Simulation summary

Within DFT (r2SCAN), a freestanding sheet of SnTaSe4 is found to have a density of electronic states g(E) within roughly 0.2 eV on either side of the Fermi level of 0.432 states/eV per atom. Within DFT (PBEsol), face-centered cubic rhodium is found to have a density of electronic states g(E) within roughly 0.2 eV on either side of the Fermi level of 1.283 states/eV per atom, a ⟨vF⟩ of 6.155 10⁵ m/s, a shear modulus (VRH average) of 171.1 GPa, a single-crystal elastic constant C11 of 462.5 GPa, a single-crystal elastic constant C12 of 205.9 GPa and a vt (polycrystal) of 3.694 km/s. Experiment gives it a shear modulus of 150 GPa (298 K), a C11 of 412.6 GPa (single crystal, 300 K), a C12 of 193.5 GPa (single crystal, 300 K) and a transverse speed of sound of 3470 m/s. Nb4TiC2N3 (R-3m) (5 GPa) was studied in DFT (PBEsol) (remark: doubtful), where its density of electronic states g(E) within roughly 0.2 eV on either side of the Fermi level equals 0.373 states/eV per atom. Within DFT (PBEsol), RuWCN (P3m1) is found to have a density of electronic states g(E) within roughly 0.2 eV on either side of the Fermi level of 0.484 states/eV per atom. GeTa2C2Sn (P3m1) (+1% biaxial strain in the (0001) plane) was studied in DFT (LDA), where its density of electronic states g(E) within roughly 0.2 eV on either side of the Fermi level equals 0.577 states/eV per atom, its total energy per atom referenced to zero strain equals 2.293 meV/atom and its average in-plane stress (tensile positive) equals 2.254 GPa. Within vdW-DF-cx, MnAgRb2F6 (Fm-3m) (under uniaxial strain of -1.6% in the [111] direction) is found to have a density of electronic states g(E) within roughly 0.2 eV on either side of the Fermi level of 0.218 states/eV per atom, a spin polarization ratio near the Fermi energy of 100 % and a largest local spin magnetic moment μ_spin of 3.663 Bohr magnetons. Cu3Ni3Sb2 (Pmm2) was studied in r2SCAN+rVV10, where its density of electronic states g(E) within roughly 0.2 eV on either side of the Fermi level equals 0.499 states/eV per atom. Ti2CSi (R-3m) (2 GPa) was studied in DFT (LDA), where its density of electronic states g(E) within roughly 0.2 eV on either side of the Fermi level equals 0.462 states/eV per atom. ZrSi2-type hafnium disilicide was studied in WC, where its density of electronic states g(E) within roughly 0.2 eV on either side of the Fermi level equals 0.221 states/eV per atom. ZrMoN2 (P4/mmm) was studied in DFT (PBEsol), where its density of electronic states g(E) within roughly 0.2 eV on either side of the Fermi level equals 0.630 states/eV per atom and its ⟨vF⟩ equals 5.255 10⁵ m/s. Within DFT (LDA), V2Se5 (I4/mmm) is found to have a density of electronic states g(E) within roughly 0.2 eV on either side of the Fermi level of 0.788 states/eV per atom. TiKOSe (Pmm2) ((100) in-plane biaxial strain of +1.5%) was studied in DFT (PBEsol), where its density of electronic states g(E) within roughly 0.2 eV on either side of the Fermi level equals 0.548 states/eV per atom, its ⟨vF⟩ equals 2.017 10⁵ m/s, its spin polarization ratio near the Fermi energy equals 95.56 %, its largest local spin magnetic moment μ_spin equals 0.573 Bohr magnetons and its average in-plane stress (tensile positive) equals 1.394 GPa. LaFeSi (P4/nmm) (+1% uniaxial strain along [110]) was studied in DFT (PBE), where its density of electronic states g(E) within roughly 0.2 eV on either side of the Fermi level equals 0.937 states/eV per atom, its total energy per atom referenced to zero strain equals 0.973 meV/atom and its uniaxial stress (tension positive) equals 1.663 GPa. Within LDA (VWN), In2LuGe (P4/mmm) is found to have a density of electronic states g(E) within roughly 0.2 eV on either side of the Fermi level of 0.380 states/eV per atom and a ⟨vF⟩ of 7.503 10⁵ m/s. Within DFT (PBEsol), Zr2TiPtSi4 (Pm) (-3% biaxial strain in the (001) plane) (remark: doubtful: the average over energy may be far from the value at the Fermi level itself, and can even change the other way) is found to have a density of electronic states g(E) within roughly 0.2 eV on either side of the Fermi level of 0.469 states/eV per atom. Within DFT (LDA), VGaTe4 (P-6m2) is found to have a density of electronic states g(E) within roughly 0.2 eV on either side of the Fermi level of 0.902 states/eV per atom, a spin polarization ratio near the Fermi energy of -17.20 % and a largest local spin magnetic moment μ_spin of 0.420 Bohr magnetons. ZrZn4Sb2As2 (P4/mmm) was studied in r2SCAN+SOC, where its density of electronic states g(E) within roughly 0.2 eV on either side of the Fermi level equals 0.270 states/eV per atom. Within DFT (LDA), NiCoRuSi6 (Imm2) (shear strain of +3% between the [100] and [001] directions) is found to have a density of electronic states g(E) within roughly 0.2 eV on either side of the Fermi level of 0.340 states/eV per atom, a total energy per atom referenced to zero strain of 1.516 meV/atom and a shearing stress (τ) of 1.189 GPa. V2Ni (Fm-3m) was studied in WC, where its density of electronic states g(E) within roughly 0.2 eV on either side of the Fermi level equals 1.825 states/eV per atom and its ⟨vF⟩ equals 2.450 10⁵ m/s. Within DFT (r2SCAN), CaCu5-type SrCu5 (P6/mmm) (+4.5% biaxial strain in the (0001) plane, other dimensions held) is found to have a density of electronic states g(E) within roughly 0.2 eV on either side of the Fermi level of 0.407 states/eV per atom, a total energy per atom referenced to zero strain of 32.66 meV/atom and an average in-plane stress (tensile positive) of 6.769 GPa. Within PW91, NbZrSi2 (Pmmm) is found to have a density of electronic states g(E) within roughly 0.2 eV on either side of the Fermi level of 0.579 states/eV per atom and a ⟨vF⟩ of 5.127 10⁵ m/s. Within DFT (r2SCAN), copper(II) selenide (F-43m) is found to have a density of electronic states g(E) within roughly 0.2 eV on either side of the Fermi level of 0.793 states/eV per atom, a ⟨vF⟩ of 5.360 10⁵ m/s, a shear modulus (VRH average) of 11.96 GPa, a VRH Young's modulus of 34.12 GPa, a single-crystal elastic constant C11 of 85.73 GPa and a single-crystal elastic constant C12 of 73.80 GPa. rutile vanadium dioxide (P4_2/mnm) ((110) in-plane biaxial strain of +2.4%) was studied in SCAN, where its density of electronic states g(E) within roughly 0.2 eV on either side of the Fermi level equals 0.452 states/eV per atom, its spin polarization ratio near the Fermi energy equals 100 % and its largest local spin magnetic moment μ_spin equals 1.182 Bohr magnetons. WMoN2 (P3m1) (at 4 GPa) was studied in DFT (PBEsol), where its density of electronic states g(E) within roughly 0.2 eV on either side of the Fermi level equals 0.333 states/eV per atom. Within DFT (PBEsol), NiPdPt2Ge4 (Pm) is found to have a density of electronic states g(E) within roughly 0.2 eV on either side of the Fermi level of 0.307 states/eV per atom. W2Nb2C3N (Fmm2) was studied in PW91, where its density of electronic states g(E) within roughly 0.2 eV on either side of the Fermi level equals 0.376 states/eV per atom. Hf3Te4 (R-3m) was studied in rev-vdW-DF2, where its density of electronic states g(E) within roughly 0.2 eV on either side of the Fermi level equals 0.773 states/eV per atom. distrontium cuprate (Immm) (+1.5% uniaxial deformation along [010], cell otherwise fixed) was studied in DFT (PBEsol), where its density of electronic states g(E) within roughly 0.2 eV on either side of the Fermi level equals 0.118 states/eV per atom, its total energy per atom referenced to zero strain equals 2.189 meV/atom and its uniaxial stress (tension positive) equals 3.195 GPa. ordered Zr0.5Ti0.5Ge (Amm2) ((001) in-plane biaxial strain of -1%) was studied in AM05, where its density of electronic states g(E) within roughly 0.2 eV on either side of the Fermi level equals 0.404 states/eV per atom. Within DFT (PBE), AlCuAgPt (Pmmm) is found to have a density of electronic states g(E) within roughly 0.2 eV on either side of the Fermi level of 0.379 states/eV per atom. Within DFT (LDA), KInOSe (Pmm2) (-1.2% uniaxial strain along [100]) is found to have a density of electronic states g(E) within roughly 0.2 eV on either side of the Fermi level of 0.189 states/eV per atom, a ⟨vF⟩ of 3.504 10⁵ m/s, a total energy per atom referenced to zero strain of 0.866 meV/atom and a uniaxial stress (tension positive) of -0.975 GPa. Within DFT (PBE), CuNi (P-3m1) is found to have a density of electronic states g(E) within roughly 0.2 eV on either side of the Fermi level of 1.115 states/eV per atom, a ⟨vF⟩ of 2.653 10⁵ m/s, a spin polarization ratio near the Fermi energy of -62.17 % and a largest local spin magnetic moment μ_spin of 0.456 Bohr magnetons.